First-principles data

Crystal	Space group	System	Method	Remark	Result	measured
Bi2S2Te	C2/m	-	rev-vdW-DF2	-	directional harmonic mean hole mass ⟨1/mh*⟩⁻¹ 0.446 m0; Voigt–Reuss–Hill shear modulus 22.38 GPa; polycrystalline Young's modulus (Hill) 56.22 GPa; elastic stiffness coefficient c11 81.31 GPa; elastic stiffness coefficient c12 26.66 GPa	-
La4Au2O	I4/mmm	-	HSE06 hybrid DFT	-	density of electronic states g(E) within roughly 0.2 eV on either side of the Fermi level 0.699 states/eV per atom; Voigt–Reuss–Hill shear modulus 24.18 GPa; polycrystalline Young's modulus (Hill) 65.04 GPa; elastic stiffness coefficient c11 104.6 GPa; elastic stiffness coefficient c12 45.06 GPa; elastic stiffness coefficient c13 55.76 GPa	-
CuCrO2	Cmcm	+3% uniaxial strain along [100]	optPBE-vdW	-	mean atomic volume 11.3 A^3/atom	unstrained CuCrO2 (R-3m): volume 10.91 Å³/atom (diffraction)
Al2Ti4O11	P-1	-	r²SCAN+D3(BJ)	-	directional harmonic mean hole mass ⟨1/mh*⟩⁻¹ 4.201 m0; Voigt–Reuss–Hill shear modulus 28.70 GPa; polycrystalline Young's modulus (Hill) 71.44 GPa; Voigt-Reuss-Hill Poisson ratio ν_VRH 0.244	-
CrMoPt8	P4/m	-	AM05	-	E_form -0.21 eV per atom	-
zinc-blende InP	F-43m	-2% biaxial strain in the (110) plane	CHGNet 0.3.0 (machine-learned potential)	-	energy relative to the unstrained structure 1.830 meV per atom; mean in-plane normal stress in the tension-positive convention -0.496 GPa	-
Zr2Sn3S10	P-3m1	-	MACE-MPA-0+D3(BJ) (machine-learned potential)	without LO-TO splitting	ω_max(Γ) 348 1/cm	-
chalcostibite CuSbS2	-	-	DFT (PBEsol)	-	mean atomic volume 20.0 A^3/atom	volume 20.70 Å³/atom (diffraction)
AuBe5-type ZrNi5	F-43m	-	HSE06 hybrid DFT	-	magnetic moment per atom 0.34 μB per atom	-
Mg3InSc4Ni2	Amm2	-	r2SCAN meta-GGA	-	mean In–neighbor distance (12 nearest neighbors) 3.145 Å	-
ZnSe	-	(110) biaxial strain, ε = -2%	HSE06 hybrid DFT	-	calculated VBM–CBM gap 2.43 eV	ZnSe (F-43m): band gap 2.7 eV (p-type)
SnGe3	I-42d	-	HSE06 hybrid DFT	-	E_form 0.03 eV per atom	-
Be2CdHgTe4	I-4	-	TASK	-	calculated direct band gap 1.879 eV	-
ZnMg3SeS3	Pmm2	-	PET-MAD-S 1.6 (machine-learned potential)	-	mean atomic volume 22.7 A^3/atom	-
K2InI5	C2	-	CAM-B3LYP+SOC	-	lowest zone-centre optic mode frequency (negative when imaginary) 22.45 1/cm	-
Fe2O5	C2/m	-	DFT (PBEsol)	not the ground state	density of electronic states g(E) within roughly 0.2 eV on either side of the Fermi level 0.834 states/eV per atom; spin polarisation of the electronic states near the Fermi level 37.60 %; Voigt–Reuss–Hill shear modulus 56.48 GPa; polycrystalline Young's modulus (Hill) 138.5 GPa; max. atomic spin moment ms 1.293 Bohr magnetons; Voigt-Reuss-Hill Poisson ratio ν_VRH 0.226	-
WCu	P4/mmm	-	r2SCAN meta-GGA	-	bulk resistivity × MFP, basal plane 5.240 10⁻¹⁶ Ω m²; ρλ product along [001] 9.244 10⁻¹⁶ Ω m²	-
Ti6HfNb2In3	Cmmm	-	MACE-MPA-0 (machine-learned potential)	-	E_form -0.14 eV per atom	-
BeO	P42/mnm	(110) biaxial strain, ε = +4.5%	DFT (PBEsol)	without LO-TO splitting	ω_max(Γ) 909 1/cm	unstrained BeO (bromellite, P63mc): highest zone-centre phonon 1097 cm⁻¹ (Raman)
Si6GeCSn4	C2	-	HSE12	-	mean atomic volume 22.4 A^3/atom	-
CsAg3Se2	P-3m1	-	r2SCAN meta-GGA	-	electron effective mass m* 0.45 m0	-
Cs2AgBiCl6 double perovskite	Fm-3m	(001) biaxial strain, ε = -0.8%	r²SCAN+D3(BJ)-ATM	-	static relative permittivity 10.3	-
Zr2SSeTe2	P3m1	at 1 gigapascals	r2SCAN meta-GGA	-	calculated VBM–CBM gap 0.00 eV	-
MnGaP2O8	C2	-	r²SCAN+rVV10	-	E_form -2.28 eV per atom	-
MgRhPdZn	F-43m	-	OFR2	-	mean atomic volume 14.0 A^3/atom	-
BaPtAu4	Cmmm	-	HSE06 hybrid DFT	-	bulk modulus 102 GPa	-
BiSb3Se4Te2	Pm	-	r²SCAN+rVV10	-	E_form -0.23 eV per atom	-
Hf2Nb2VN5	P3m1	-	MS-PBEl	-	density of electronic states g(E) within roughly 0.2 eV on either side of the Fermi level 0.345 states/eV per atom	-
SrCa2Zn	P4/mmm	-	DFT (PBEsol)	-	density of electronic states g(E) within roughly 0.2 eV on either side of the Fermi level 0.980 states/eV per atom; mean Fermi velocity ⟨vF⟩ 3.396 10⁵ m/s; direction-averaged Drude plasma frequency 3.606 eV; bare in-plane plasma frequency ωp,ab 3.507 eV; c-axis unscreened plasma energy 3.795 eV; orientation-averaged ρλ product 18.96 10⁻¹⁶ Ω m²	-
Cu2TiBr6	R-3	-	r²SCAN+rVV10	-	bulk modulus 22 GPa	-
MnGa4	Im-3m	-	rMS-RPBEl	-	density of electronic states g(E) within roughly 0.4 eV on either side of the Fermi level 0.266 states/eV per atom; max. atomic spin moment ms 1.571 Bohr magnetons	ordered moment 0.8 μB (for Mn, at 1.5 K, by neutron powder diffraction, on a polycrystal)
GaAlO2	R-3m	+2.4% [1-100] uniaxial strain	mBEEF	-	density of electronic states g(E) within roughly 0.2 eV on either side of the Fermi level 0.032 states/eV per atom; energy relative to the unstrained structure 6.464 meV per atom; uniaxial stress (tension positive) 7.792 GPa	-